Computed values

Task: estimate the r2SCAN result for monoclinic zinc tungstate (space group P2/c, #13) (remark: of the electrons alone, at long wavelengths).
Answer: refraction index 2.21 and optical birefringence 0.160
As measured, ZnWO4 (P2/c) has a refractive index of 2.19 (single crystal, at 633 nm).

Q: What does BLYP give for rhombohedral boron carbide (space group R3̄m, #166) (remark: of the electrons alone, at long wavelengths)?
A: The refraction index is 2.82 and the optical birefringence is 0.301.
Experimentally, it has a refractive index of 3.19 (at 18500 nm).

Q: What does revPBE+D3 give for calcite CaCO3 (space group R-3c) (remark: of the electrons alone, at long wavelengths)?
A: The refraction index is 1.65 and the optical birefringence is 0.190.
Measurements on it find a refractive index of 1.59 (powder, mean index) and a size of the birefringence of 0.164 (calcite, single crystal, mean value).

Q: What does r2SCAN+rVV10 with independent particles and G0W0's gap, at long wavelengths give for wurtzite cadmium sulphide (space group P6₃mc, #186) (lattice parameters and atomic positions from r2SCAN+rVV10)?
A: The refraction index is 2.25 and the optical birefringence is 0.00649.
Measurements on it find a refractive index of 2.529 (wurtzite) and a size of the birefringence of 0.014 (single crystal, at 550 nm).

Task: estimate the revPBE result for rhombohedral antimony(III) telluride (space group R3̄m, #166) (remark: it relaxed far from the starting structure; of the electrons alone, at long wavelengths).
Answer: refraction index 4.25 and optical birefringence 3.19
Measurements on it find a refractive index of 9 (trigonal).

Q: What does r2SCAN+D3 give for BaTe4O9 (space group C2/c) (remark: of the electrons alone, at long wavelengths)?
A: The refraction index is 2.04 and the optical birefringence is 0.178.

Task: estimate the HSE06 result for zinc selenide (r2SCAN-optimized structure) (remark: on the structure from r²SCAN, of the electrons alone, at long wavelengths).
Answer: refraction index 2.46 and optical birefringence 0.000
In experiments on ZnSe (F-43m), the refractive index is 2.6 (cubic, single crystal, at 633 nm).

Q: What does PBE+D3 give for trirutile-type magnesium tantalate (remark: of the electrons alone, at long wavelengths)?
A: The refraction index is 2.25 and the optical birefringence is 0.104.
When it is measured, the refractive index is 2.18 (along c, direct focusing in a polarizing microscope).

Q: What does r2SCANh give for cubic scandium fluoride (remark: of the electrons alone, at long wavelengths)?
A: The refraction index is 1.43 and the optical birefringence is 0.000.
As measured, it has a refractive index of 1.401 (at 589 nm, only one index listed).

Task: estimate the RPBE result for hexagonal barium manganite (space group P6₃mc, #186) (remark: of the electrons alone, at long wavelengths).
Answer: refraction index 2.32 and optical birefringence 0.727

Task: estimate the LDA result for orthorhombic perovskite lanthanum gallate (remark: of the electrons alone, at long wavelengths).
Answer: refraction index 2.24 and optical birefringence 0.0361

Task: estimate the HSE06 result for weissbergite (thallium antimony sulfide) (remark: of the electrons alone, at long wavelengths).
Answer: refraction index 2.73 and optical birefringence 0.634

Q: What does PBE give for γ-CuBr (space group F-43m) (remark: of the electrons alone, at long wavelengths)?
A: The refraction index is 2.51 and the optical birefringence is 0.000.
Measurements on it find a refractive index of 2.12 (cubic).

Task: estimate the revPBE+D3 result for Bi4Si3O12 (space group I-43d) (remark: of the electrons alone, at long wavelengths).
Answer: refraction index 2.07 and optical birefringence 0.000
Experiment gives it a refractive index of 2.05 (at 589 nm).

Q: What does HSE06 give for BaTm2CuO5 (space group Pnma) (remark: of the electrons alone, at long wavelengths)?
A: The refraction index is 2.04 and the optical birefringence is 0.0529.

Q: What does PBE0 give for hexagonal lithium iodate (space group P6₃, #173) (remark: of the electrons alone, at long wavelengths)?
A: The refraction index is 1.78 and the optical birefringence is 0.127.
Experiment gives it a refractive index of 1.86 (single crystal) and a size of the birefringence of 0.15 (α, single crystal, approximate, no - ne).